First-principles data

When YSc₂N₃ in No. 164 (uniaxial strain ∥ [0001]: +2%, transverse dimensions constant) is calculated with PET-OMat-S+D3(BJ) (machine-learned potential) (remark: without LO-TO splitting), the highest optical phonon frequency at Γ is 612 cm⁻¹.

We ran r2SCAN+rVV10 on Sr2IrNiO6 in I4/m (at 16 GPa) (remark: doubtful: the run may have ended in a false, metastable or unconverged electronic or spin state) and found that its electronic DOS g(E_F) is 1.088 states/eV per atom and its maximum local spin moment is 0.000 μB.

When Mo₂SSe₃ in No. 187 ((0001) in-plane biaxial strain of -0.75%) is calculated with MS2, the directionally averaged hole effective mass (harmonic mean) is 1.214 m0.

When GaB₂As₃ in No. 44 ((001) in-plane biaxial strain of +0.5%) is calculated with revPBE, the directionally averaged hole effective mass (harmonic mean) is 0.202 m0, the energy relative to the unstrained structure is 0.528 meV per atom and the average of the two in-plane principal stresses (tension taken as positive) is 0.962 GPa.

When perovskite-type YRh₃B in No. 221 is calculated with LDA, the E_f is -0.79 eV atom⁻¹.

We ran PBE+D3(BJ) on Bi₃SbTe₆ in No. 160 ((0001) in-plane biaxial strain of -0.8%) (remark: doubtful: the gap is so narrow that the bands may be inverted) and found that its directionally averaged hole effective mass (harmonic mean) is 0.053 m0.

When TiSO₅ in No. 62 ((100) in-plane biaxial strain of -1.6%) is calculated with PET-OMAD-S (machine-learned potential), the atomic volume is 13.4 Å^3/atom. In the lab, unstrained TiSO5 (Pnma) shows a volume of 12.95 Å³/atom (298 K, diffraction).

When GaAl₂As₂Sb in No. 8 is calculated with HSE06@PBE, the theoretical energy band gap is 1.35 eV.

We ran PBE on Zn2SSe in P3m1 (+3% uniaxial strain along [11-20]) and found that its energy relative to the unstrained structure is 4.338 meV per atom and its uniaxial tensile stress (negative in compression) is 2.254 GPa.

We ran PBE on zinc-blende MgTe and found that its crystal density is 3.660 g/cm³, its average nearest-neighbour interatomic distance is 2.818 angstrom, its unit-cell edge length a is 6.508 angstrom and its mean Mg-site bond distance (CN = 4) is 2.818 angstrom. In experiments on MgTe (F-43m), a = 6.42 Å (zincblende). In experiments on MgTe (β, wurtzite, P63mc), the density is 3.81 g/cm³.

We ran rev-vdW-DF2 on AsI₃ in No. 148 (uniaxial strain ∥ [1-100]: +1.6%, transverse dimensions constant) and found that its effective mass of electrons is 0.49 m0.

When NiWO₄ in No. 13 (-2.4% axial strain in the [001] direction) is calculated with HSE06, the net magnetization is 0.33 μB per atom.

We ran PBE on MgCd₄Te₅ in No. 119 and found that its directionally averaged hole effective mass (harmonic mean) is 0.222 m0.

When Zn₂VAsO₇ in No. 12 (C2/m ordered phase, 0% dissimilar pairs) is calculated with PBEsol, the energy relative to the Cm ordering is 11.28 meV per atom.

When Hf₃Zr₂S₃Se₇ in No. 156 ((0001) in-plane biaxial strain of +0.75%) is calculated with HSE06@PBE, the theoretical minimum direct band gap is 1.984 eV.

When TaTiS₂Se₂ in No. 12 is calculated with LDA, the DOS within ~0.2 eV of E_F is 0.426 states/eV per atom.

When ZrTa₂C₃ in No. 164 is calculated with PBEsol, the DOS within ~0.2 eV of E_F is 0.287 states/eV per atom.

We ran LDA on Si₂CGe in No. 31 and found that its DOS within ~0.2 eV of E_F is 0.131 states/eV per atom.

We ran HSE06@PBE on HfO₂ in No. 137 (-1.5% axial strain in the [001] direction) and found that its theoretical energy band gap is 6.41 eV. Measurements on unstrained HfO2 (phase not stated) find a band gap of 5.9 eV.

We ran r2SCAN on InGaN₂ in No. 156 and found that its effective mass of electrons is 0.08 m0.

When NbSn₃S₇Se in No. 156 is calculated with rev-vdW-DF2, the E_f is -0.61 eV atom⁻¹.

We ran PBEsol on a sheet of NbSeTe (-1% biaxial strain in its plane) and found that its DOS within ~0.2 eV of E_F is 0.985 states/eV per atom, its energy relative to the unstrained structure is 2.038 meV per atom and its average in-plane stress σ_2D (+ tensile, − compressive) is -0.951 N/m.

When ZrTiN2 in P4/mmm (+1% biaxial strain in the (110) plane, other dimensions held) is calculated with PBEsol, the average nearest-neighbour interatomic distance is 2.206 angstrom, the shortest center-to-vertex distance in the Zr coordination polyhedron is 2.206 angstrom and the maximum first-shell Zr–neighbour separation r_max is 2.228 angstrom.

When GaNO₄ in No. 82 is calculated with GW (G₀W₀@PBE), the theoretical minimum direct band gap is 7.540 eV.

We ran PBE on SrCaMoWO₈ in No. 82 ((001) in-plane biaxial strain of +3%) (remark: doubtful) and found that its effective mass of electrons is 3.04 m0.

We ran PBEsol on CaTaNb₂O₆ in No. 8 (lattice fixed to that of BaTaNb₂O₆) and found that its average nearest-neighbour interatomic distance is 1.962 angstrom and its mean Ca-site bond distance (CN = 12) is 2.829 angstrom.

We ran PW91 on WMoO₆ in No. 4 (-0.75% axial strain in the [010] direction) (remark: doubtful) and found that its effective mass of electrons is 0.52 m0.

We ran PBEsol on TiN and found that its elastic modulus C44 is 171.0 GPa, its isotropic Poisson ratio (VRH) is 0.227, its longitudinal wave velocity of the polycrystalline aggregate is 10.15 km/s, its polycrystalline shear wave velocity is 6.032 km/s and its Debye temperature from elastic constants is 945.5 K. Experimentally, it has a C44 of 163 GPa (cubic), a Poisson's ratio of 0.22 (ceramic), a longitudinal speed of sound of 9.4 km/s (Brillouin scattering), a transverse speed of sound of 5.72 km/s (Brillouin scattering) and a Debye temperature of 636 K (B1, calorimetric, computed per mole of metal atoms only, low-temperature specific heat).

When Co₂NiSi₆ in No. 139 (+2% (001) biaxial strain, out-of-plane dimension fixed) is calculated with PBEsol, the average nearest-neighbour interatomic distance is 2.324 angstrom, the shortest center-to-vertex distance in the Ni coordination polyhedron is 2.356 angstrom and the maximum first-shell Ni–neighbour separation r_max is 2.356 angstrom.

We ran PBEsol on a sheet of PbSe (+2.4% biaxial strain in its plane) and found that its ionisation energy is 4.69 eV.

When TeSO6 in I4/mmm (at 7.5 GPa) is calculated with PBEsol (remark: doubtful), the DOS within ~0.4 eV of E_F is 0.276 states/eV per atom.

When CrFePt2Cd2 in R3m is calculated with PBE (remark: not the ground state), the unit-cell edge length a is 4.490 angstrom, the unit cell dimension c is 20.62 angstrom, the crystal density is 9.999 g/cm³ and the average nearest-neighbour interatomic distance is 2.645 angstrom.